First-principles data

rock-salt CaSe (Fm-3m) by r2SCAN+rVV10 => density 3.83 g/cm³, cohesive energy 4.79 eV/atom; vs experiment: density 3.8 g/cm³, cohesive energy 191 kcal/mol, or 4.14 eV per atom (298 K)
orthorhombic Zr5Pt2In4(110) surface (Pnnm) by DFT (r2SCAN) => surface energy 1.6 J/m²
InAlSe2 (C2/c) by r2SCAN+rVV10 => formation energy -0.8 eV per atom
Ti3Os2C2 (R-3m) by DFT (r2SCAN) => formation energy -0.6 eV per atom
orthorhombic CuVO4 (Imma) by PBEsol with ACBN0's U's => calculated band gap by ACBN0 0.62 eV
orthorhombic mercuric sulfate (HgSO4) (Pmn21) by hybrid DFT (HSE06) => calculated least direct gap 3.71 eV, calculated band gap with spin-orbit coupling 3.18 eV, density 6.24 g/cm³, energy above competing phases -45 meV/atom; vs experiment: band gap 4.13 eV (298 K, UV-Vis-NIR transmittance), density 6.47 g/cm³ (rhombic, 293 K)
trigonal MgSc2ZrTe6 (P-31m) by r2SCAN+rVV10 => shear modulus 22 GPa, Young's modulus 54 GPa
half-Heusler TiNiSb(331) surface by DFT (r2SCAN) => surface energy 1.2 J/m²
orthorhombic Mg2CdS3 (Cmc21) by hybrid DFT (HSE06) => calculated least direct gap 3.70 eV
orthorhombic rubidium tetrachlorozincate (Rb2ZnCl4) (Pnma) by r2SCAN+rVV10 => magnetic moment 0.0 μB per atom
tetragonal SrZn11(101) surface (I41/amd) by DFT (r2SCAN) => surface energy 1.1 J/m²
tetragonal VCr2(105) surface (I4/mmm) by DFT (r2SCAN) => surface energy 2.7 J/m²
CsZr2As2N (I4/mmm) by DFT (r2SCAN) => calculated band gap 0.1 eV
Mg2Cu3Ge (P63/mmc), (11-20) surface by DFT (r2SCAN) => work function 4.2 eV
monoclinic La2UO6 (C2/m) by DFT (r2SCAN) => bulk modulus 149 GPa
NaCuO2 (C2/m) by r2SCAN+U+rVV10 => magnetic moment 0.0 μB per atom
CaFe2O4-type BaLa2O4(100) surface by r2SCAN+rVV10 => surface energy 1.0 J/m²
PtAlSi (F-43m) by DFT (r2SCAN) => formation energy -0.8 eV per atom
rhombohedral C4HB3N3 (R-3m) by hybrid DFT (HSE06) => calculated band gap 2.9 eV
monoclinic gallium(III) oxide by DFT (r2SCAN) => volume 10 Å³ per atom; vs experiment: volume 10.44 Å³/atom (273 K, diffraction)
tetragonal Cu2MgGeTe4 (I-4), H_i defect by the study of a defect (r2SCAN, against HSE06's band edges) => defect's formation energy in mid-gap, under the growth that favours it 1.61 eV
CuIn2PSe2 (I-4m2), interstitial H by r2SCAN+rVV10, against HSE06's band edges => formation energy of interstitial H⁺ at the valence-band top 1.04 eV
CaSc2Zr6C4O8 (P-3m1) by DFT (r2SCAN) => volume 15 Å³ per atom
rhombohedral bismuth ferrite(0001) surface (R3c) by DFT (r2SCAN) (remark: may be polar) => surface energy 1.0 J/m²
hexagonal SnBi (P63/mmc) by r2SCAN+rVV10 => volume 37 Å³ per atom
trigonal magnesium niobate (MgNb2O6) (P-31m), (0001) surface by DFT (r2SCAN) => ionization energy 7.3 eV
orthorhombic Mg2GeTe4 (Pnma) by r2SCAN+rVV10 => density 4.95 g/cm³, energy above competing phases 26 meV/atom, cohesive energy 3.12 eV/atom
tetragonal BaPbTi2O6 (I4mm) by hybrid DFT (HSE06) => calculated least direct gap 3.64 eV, calculated band gap with spin-orbit coupling 3.24 eV
cubic Y2GeS4 (Fd-3m) by r2SCAN+rVV10 => volume 25 Å³ per atom
monoclinic TiWO4 (P2/m) by r2SCAN+U => shear modulus 100 GPa, Young's modulus 264 GPa
monoclinic Mo5TcGe6Si6 (P2/c) by DFT (r2SCAN) => shear modulus 138 GPa, Young's modulus 331 GPa
Cs3Ga13As10 (R-3) by r2SCAN+rVV10 => mean surface energy of the equilibrium shape 0.68 J/m², share of the equilibrium shape on its main form of face 20 %, flatness of the equilibrium shape 1.07, elongation of the equilibrium shape 1, sphericity of the equilibrium shape 0.96, formation energy of a 5 nm particle -0.291 eV per atom